First-principles data

crystal & space group & case & experiment & method & remark & result \\
\hline
CuAu-ordered CuGaTe$_{2}$ & - & - & - & r²SCAN & - & volume 27.3 Å³/atom \\
Mn$_{3}$Pt$_{5}$ & P2/m, No. 10 & -0.5% biaxial strain in the (001) plane & - & r²SCAN & - & magnetic moment 0.00 μB per atom \\
VNb$_{3}$C$_{2}$N$_{2}$ & P3m1, No. 156 & - & - & GGA-PBEsol & - & electronic density of states near the Fermi level (within about 0.2 eV) 0.577 states/eV per atom \\
Mg$_{2}$Mo$_{4}$NiRh$_{5}$ & I4/mmm, No. 139 & +2% biaxial strain in the (001) plane & - & r²SCAN & - & lattice parameter a 4.015 Å; unit-cell edge length c 21.83 Å; calculated density 9.492 g/cc; average nearest-neighbor distance ⟨d$_{NN}$⟩ 2.687 Å; shortest Ni nearest-neighbour distance 2.733 Å; distance from nickel to the furthest atom in its first coordination sphere 2.839 Å \\
RhPtAgAl & F$\bar{4}$3m, No. 216 & at 5 GPa & - & r²SCAN+SOC & - & volume 14.7 Å³/atom \\
NaLiZnS$_{2}$ & P3m1, No. 156 & - & - & r²SCAN & - & ΔE$_{f}$ -1.27 eV atom⁻¹ \\
Sr$_{2}$YInTe$_{4}$ & P2/m, No. 10 & - & - & r²SCAN & - & calculated density 5.202 g/cc; average nearest-neighbor distance ⟨d$_{NN}$⟩ 3.203 Å; lattice parameter a 7.864 Å; b-axis length 4.630 Å; unit-cell edge length c 8.231 Å; conventional unit cell angle β 108.7 degrees \\
TaNbCo$_{6}$ & Pmm2, No. 25 & - & - & GGA-PBEsol & - & magnetic moment 0.38 μB per atom \\
C$_{3}$H$_{9}$ClSn & P2$_{1}$/m, No. 11 & at 2 GPa & - & HSE06+D3 & - & calculated minimum direct band gap 6.271 eV \\
C2H7NS & Cc & at 4.5 GPa & C2H7NS (Cc) at ambient pressure: volume 9.54 Å³/atom (193 K, diffraction) & rVV10 & - & volume 7.7 Å³/atom \\
Y$_{2}$TeS & R$\bar{3}$m, No. 166 & - & - & r²SCAN & - & ΔE$_{f}$ -1.94 eV atom⁻¹ \\
Sn2MgO3 & Pmn21 & +1% biaxial strain in the (001) plane & - & LAK & - & electron effective mass m* 0.46 m₀ \\
CeIr$_{3}$B & Pm$\bar{3}$m, No. 221 & - & - & MACE-MPA-0 (machine-learned potential) & - & volume 15.5 Å³/atom \\
RuPt2Ni2Ga5 & P4mm & - & - & r²SCAN & - & lattice parameter a 3.044 Å; unit-cell edge length c 14.48 Å; calculated density 11.85 g/cc; average nearest-neighbor distance ⟨d$_{NN}$⟩ 2.560 Å; shortest Ru nearest-neighbour distance 2.570 Å; distance from ruthenium to the furthest atom in its first coordination sphere 3.044 Å \\
Hg$_{3}$ZnSe$_{4}$ & Amm2, No. 38 & +1.5% biaxial strain in the (100) plane & - & mBJ & - & calculated electronic band gap 0.39 eV \\
Mg$_{2}$Al$_{2}$FeS$_{6}$ & C2/m, No. 12 & - & - & PBEsol+SOC & - & magnetic moment 0.36 μB per atom \\
Cu$_{3}$AsS$_{4}$ & P$\bar{4}$3m, No. 215 & -2.4% biaxial strain in the (001) plane, other dimensions held & - & MACE-MPA-0 (machine-learned potential) & - & strain energy E$_{s}$ 9.526 meV atom⁻¹; average in-plane stress (σ$_{xx}$ + σ$_{yy}$)/2 (tensile > 0) -3.583 GPa \\
Pd3Ni3Ge2Si2 & Cm & - & - & r²SCAN & - & mean distance d$_{avg}$ of the 11 nearest atoms from the Pd site 2.728 Å \\
Ir$_{5}$InAl$_{4}$ & P4/mmm, No. 123 & - & - & GGA-PBEsol & - & B$_{0}$ 231 GPa \\
NbW$_{3}$Se$_{7}$Te & P3m1, No. 156 & -1.5% uniaxial strain along [1-100] & - & HSE12 & - & electronic density of states near the Fermi level (within about 0.4 eV) 0.192 states/eV per atom \\
Bi$_{2}$S$_{3}$ & P$\bar{4}$2$_{1}$c, No. 114 & - & Bi2S3 (orthorhombic, Pnma): band gap 1.3 eV & sX-LDA & - & calculated electronic band gap 1.52 eV \\
Yb$_{4}$SiSe$_{3}$ & P2/c, No. 13 & - & - & SG4 & doubtful & electronic density of states near the Fermi level (within about 0.4 eV) 0.555 states/eV per atom \\
TiW$_{2}$Re$_{4}$ & I4mm, No. 107 & - & - & PET-MAD-S 1.6 (machine-learned potential) & - & volume 15.2 Å³/atom \\
BaScRhO6 & P-31c & - & - & GGA-PBEsol & - & magnetic moment 0.22 μB per atom \\